DFT results

Q: What does GGA-PBE give for Ta2NbC3 [I4/mmm] (remark: doubtful: it includes the strain energy of another functional's geometry)?
A: The E_f is -0.64 eV per atom.

Q: What does GGA-PBEsol give for Cs₄SnGeI₁₂ [No. 166]?
A: The E_f is -1.08 eV per atom.

Task: estimate the DFT-LDA result for HfSnGe2Si4O16 [C2] (remark: doubtful: it includes the strain energy of another functional's geometry).
Answer: E_f -2.58 eV per atom

Q: What does PBEsol+D3(BJ) give for 2H-aluminum nitride (remark: doubtful: it includes the strain energy of another functional's geometry)?
A: The E_f is -1.58 eV per atom.
When it is measured, the formation enthalpy is -318 kJ/mol (298.15 K).

Q: What does PBE+D3(BJ) give for 1T-NbS2 [P-3m1]?
A: The E_f is -1.15 eV per atom.
As measured, NbS2 (phase not stated) has a formation enthalpy of -356 kJ/mol, or -1.23 eV/atom (298.15 K).

Task: estimate the GGA-PBE result for Ga5AlP6 [Pm].
Answer: E_f -0.46 eV per atom

Q: What does DFT-LDA give for Ga₄P₂SbAs [No. 82]?
A: The E_f is -0.28 eV per atom.

Task: estimate the PET-MAD-S 1.6 (machine-learned potential) result for YScAlN₃ [No. 156].
Answer: E_f -1.74 eV per atom

Q: What does MACE-MPA-0 (machine-learned potential) give for Sn₃Ge₃SeS₂Te₃ [No. 8]?
A: The E_f is -0.25 eV per atom.

Q: What does r²SCAN give for Ga₄Al₂SbAs₅ [No. 8] (remark: doubtful: it includes the strain energy of another functional's geometry)?
A: The E_f is -0.45 eV per atom.

Task: estimate the PW91 result for LiVO2 [R-3m] (remark: doubtful: it includes the strain energy of another functional's geometry).
Answer: E_f -2.23 eV per atom

Q: What does MACE-MPA-0 (machine-learned potential) give for Fe₃Ni₂₀B₆ [No. 225]?
A: The E_f is -0.23 eV per atom.

Q: What does PET-OMAD-S (machine-learned potential) give for zinc-blende boron phosphide?
A: The E_f is -0.44 eV per atom.
Experiment gives it a formation enthalpy of -115 kJ/mol (give or take 0.024, from β-rhombohedral boron and white phosphorus, at 298 K, by fluorine combustion calorimetry).

Q: What does SevenNet-l3i5 (machine-learned potential) give for spinel magnesium indium oxide?
A: The E_f is -1.88 eV per atom.

Q: What does DFT-LDA give for In₃Ga₂AlP₆ [No. 156]?
A: The E_f is -0.32 eV per atom.

Q: What does PET-MAD-S 1.6 (machine-learned potential) give for BiTaN₂S [No. 187]?
A: The E_f is -0.48 eV per atom.

Q: What does GGA-PBEsol give for tungsten dioxide [No. 14] (remark: doubtful: it includes the strain energy of another functional's geometry)?
A: The E_f is -1.72 eV per atom.
Measurements on WO2 (P21/c) find a formation enthalpy of -560.3 kJ/mol (298 K).

Q: What does GGA-PBE give for full-Heusler Co₂MnSi (remark: doubtful: it includes the strain energy of another functional's geometry)?
A: The E_f is -0.41 eV per atom.
Experimentally, it has a formation enthalpy of -169.6 kJ/mol, or -0.4394 eV/atom (powder, 298 K, high-temperature direct synthesis calorimetry).

Q: What does r²SCAN give for Ni₂Cu₅ [No. 12]?
A: The E_f is 0.03 eV per atom.

Q: What does r²SCAN give for Hf₂ZrSnO₈ [No. 121] (remark: doubtful: it includes the strain energy of another functional's geometry)?
A: The E_f is -3.25 eV per atom.

Q: What does DFT-LDA give for Ir₂PdNiSi₂Ge₂ [No. 6]?
A: The E_f is -0.46 eV per atom.

Task: estimate the GGA-PBEsol result for InPb4Te5 [I4/mmm].
Answer: E_f -0.34 eV per atom

Task: estimate the GGA-PBEsol result for rock-salt titanium nitride [No. 225].
Answer: E_f -1.95 eV per atom
In experiments on it, the formation enthalpy is -336.6 kJ/mol, or -1.744 eV/atom (face-centred cubic, 298 K).

Task: estimate the GGA-PBEsol result for HfZrCN [No. 160].
Answer: E_f -1.53 eV per atom